Computed values

Crystal, Space group, Case, Functional, Remark, Result, expt.
Pr2VO4(AsO4), No. 119, -, "HSE06 with spin-orbit coupling where it matters, at 300 K", without spin-orbit coupling, HSE06 electron DOS mass 1.76 m0, -
3R-molybdenum(IV) selenide, -, Nb_Mo, a hydrogen-like model (on r2SCAN+rVV10's band mass), a hydrogen-like estimate, "acceptor energy level EA measured from the top of the valence band 0.08 eV; deepest defect transition level, from the nearer of the VBM and CBM 0.08 eV", -
Ca5Sn3O, No. 140, -, r2SCAN meta-GGA, -, average volume per atom 28 Å3/atom, -
LaBi3Ti3O12, Pc, -, a fit to the RPA's screening (on r2SCAN's bands), -, screening parameter 1.40 Å⁻¹, -
In4SeS5(111) surface, No. 59, -, "band alignment (HSE06, as a correction to r2SCAN+rVV10)", about 0.6 eV less on a face of like energy; a learned potential puts a cut that couldn't be used 0.05 J/m² lower; the crystal distorts in a learned potential, "lower of the HSE06 electron and hole injection barriers from CdTe -1.20 eV; conduction-band discontinuity with respect to CdTe (HSE06 hybrid functional, lowest-energy surface) -1.20 eV", -
BaCr2O4, No. 59, -, r2SCAN meta-GGA, -, largest local moment 2.38 Bohr magnetons; saturation magnetization 0.00 T; FM stabilisation energy against the most favourable competing order -35 meV per magnetic atom, -
Pd8Au2Tl, No. 12, -, r2SCAN meta-GGA, -, net spin moment 0.0 Bohr magnetons per atom, -
Li3NbS4, No. 215, -, HSE06 hybrid DFT, -, calculated min. direct gap 4.08 eV; calculated band gap with SOC 3.79 eV, -
NiCu8, No. 164, -, r2SCAN meta-GGA, -, ρ 9.26 g/cc; signed distance to the hull of all other phases (positive above) 8 meV/atom; cohesive energy per atom 3.97 eV per atom; N(EF) 0.35 per eV per atom, -
Mg4ZnO5, C2/m, -, a fit to the RPA's screening (on r2SCAN's bands), -, screening parameter 1.48 Å⁻¹, -
TbAuIn2, No. 63, -, r2SCAN meta-GGA, -, ρ 10.63 g/cc; signed distance to the hull of all other phases (positive above) 47 meV/atom; N(EF) 0.41 per eV per atom, -
LaAuSb2, No. 129, -, r2SCAN+rVV10, -, average volume per atom 26 Å3/atom, volume = 25.66 Å³/atom (diffraction)